Q: What does GW (G0W0@PBE) give for zinc-blende SiGe (F-43m)?
A: The calculated bandgap is 1.0 eV.
Measurements on Si0.5Ge0.5 (alloy, amorphous) find an optical gap of 1.45 eV (film, hydrogenated a-Si,Ge:H, about 50 at.% Ge, glow discharge, Tauc plot).

Q: What does PBEsol give for chalcopyrite TlCuSe2 (+0.75% (001) biaxial strain)?
A: The mean atomic volume is 25 Å3/atom.
Measurements on unstrained TlCuSe2 (I-42d) find a volume of 24.81 Å³/atom (diffraction).

Q: What does PBE give for Sr2PdO3 (Immm) (+1.2% biaxial strain in the (001) plane)?
A: The calculated minimum direct energy gap is 0.345 eV.

Task: estimate the PW91 result for In2S3 (R-3).
Answer: calculated minimum direct energy gap 0.424 eV
In the lab, In2S3 (β, I41/amd) shows a smallest direct gap of 2.03 eV (300 K, optical).

Task: estimate the PBE result for a sheet of MoSSe.
Answer: average in-plane Young's modulus Y_2D 112.7 N/m

Q: What does GW (G0W0@PBE) give for wurtzite LiF (P63mc)?
A: The calculated bandgap is 12.0 eV.
As measured, LiF (NaCl structure, Fm-3m) has a band gap of 13.6 eV.

Task: estimate the r2SCAN result for Ga3N2As (P3m1).
Answer: density of states N(E) averaged over approximately E_F ± 0.2 eV 0.112 states/eV per atom

Q: What does SevenNet-0+D3(BJ) (machine-learned potential) give for CdI2-type MgBr2 (P-3m1)?
A: The bulk modulus B_0 is 17 GPa.

Q: What does MACE-MPA-0 (machine-learned potential) give for MoNb2ZrN4 (P2/m) (-0.8% [010] uniaxial strain)?
A: The mean atomic volume is 11 Å3/atom.

Q: What does PBEsol give for WZrCuO6 (P42nm)?
A: The formation energy from the elements is -2.2 eV per atom.

Q: What does MACE-MPA-0 (machine-learned potential) give for 2H-germanium carbide?
A: The mean atomic volume is 12 Å3/atom.

Task: estimate the PET-OMAD-S (machine-learned potential) result for ordered Ge0.5Sn0.5Se0.75S0.25 (I4/mmm) (external pressure of 1 GPa).
Answer: mean atomic volume 23 Å3/atom

Task: estimate the PBE result for GeY2S4 (I-4m2).
Answer: harmonic average of the effective mass of holes over crystal directions 0.615 m_0

Task: estimate the PBEsol result for ordered Hf0.25Ti0.75O2 (Cm) (-1% (100) biaxial strain).
Answer: harmonic average of the effective mass of holes over crystal directions 1.409 m_0, total energy per atom referenced to zero strain 1.529 meV per atom and mean in-plane stress σ_∥ (positive = tensile) -1.917 GPa

Task: estimate the PBEsol result for beta-silver telluride (P21/c) (-3% (010) biaxial strain).
Answer: lattice parameter a 7.598 angstrom, b-axis length 4.572 angstrom, lattice constant c 8.715 angstrom, density 8.921 g/cc, average distance from each atom to its closest neighbor 2.758 angstrom and shortest Ag–neighbor distance in the first coordination shell 2.750 angstrom
In experiments on Ag2Te (monoclinic beta phase, P21/c), a = 8.162, b = 4.467, c = 8.973 Å (P21/c setting, on the paper's own axes). In experiments on unstrained Ag2Te (hessite, monoclinic, P21/c), the density is 8.4 g/cm³ (specific gravity of mineral).

Q: What does r2SCAN give for VMnBa3O7 (I4mm)?
A: The largest single-site spin moment (m_max) is 3.380 Bohr magnetons.

Q: What does PBEsol give for sodium sulfate-V (+3% (001) biaxial strain)?
A: The total energy per atom referenced to zero strain is 5.269 meV per atom and the mean in-plane stress σ_∥ (positive = tensile) is 2.082 GPa.

Q: What does LAK give for rock-salt hafnium nitride (Fm-3m)?
A: The mean atomic volume is 12 Å3/atom.
As measured, it has a volume of 11.53 Å³/atom (diffraction).

Q: What does LAK give for Mg7V (I4/mmm)?
A: The magnetic moment is 0.0 μB/atom.

Task: estimate the PBE result for cubic perovskite cesium calcium chloride.
Answer: ν_H 0.265, v_L (polycrystal) 3.850 km/s, transverse elastic wave velocity in the polycrystal 2.177 km/s and elastic-constant Debye temperature T_D 225.5 K

Q: What does PBEsol give for niobium (Nb) (Im-3m)?
A: The density of states N(E) averaged over approximately E_F ± 0.2 eV is 1.475 states/eV per atom, the average band velocity magnitude at E_F is 5.752 10⁵ m/s and the T_m is 2639 K.
In the lab, Nb (Im-3m) shows a melting point of 2741 K (cubic).

Q: What does LDA give for h-boron nitride (P63/mmc) (-2.25% biaxial strain parallel to (0001), zero out-of-plane strain)?
A: The average electron effective mass is 0.51 m_0.

Q: What does PBE give for ScAs (Fm-3m) (on the lattice of ScSb)?
A: The bulk modulus B_0 is 32 GPa.

Q: What does LDA give for AlIn2P2As (P3m1)?
A: The calculated bandgap is 0.5 eV.